ordered AgTe0.5S1.5 [Cc, no. 9] by r²SCAN+rVV10 -> volume 22.6 Å³ per atom; vs measured: volume 22.90 Å³/atom (diffraction)
ordered CdTe0.5S0.5 [Cm, no. 8] by r²SCAN+rVV10 -> volume 29.4 Å³ per atom
double perovskite La2MgIrO6 by DFT (r2SCAN) -> volume 12.4 Å³ per atom
AsTeSe4 [C2/m] by r²SCAN+D4 -> volume 25.2 Å³ per atom
La7Ga16OsO36 [Cm] by DFT (r2SCAN) -> volume 12.7 Å³ per atom
scheelite-type AgTcO4 [I41/a, no. 88] by hybrid DFT (HSE06) -> volume 14.6 Å³ per atom; vs measured: volume 13.84 Å³/atom (100 K, diffraction)
Hf4CoAg [P4/mmm, no. 123] by DFT-PBEsol -> volume 18.5 Å³ per atom
Ba5OS4 [I4, no. 79] by DFT (r2SCAN) -> volume 31.0 Å³ per atom
Na2CdSnS4 [I-4, no. 82] by HSE06+D3 -> volume 25.1 Å³ per atom
Ba2ZnV2O8 [P21/c, no. 14] by r²SCAN+U -> volume 15.2 Å³ per atom; vs measured: volume 15.12 Å³/atom (diffraction)
Cu2CdGeTe2Se2 [C2, no. 5] by DFT (r2SCAN) -> volume 25.8 Å³ per atom
BaRe2O8 [P-3m1, no. 164] by DFT (r2SCAN) -> volume 18.6 Å³ per atom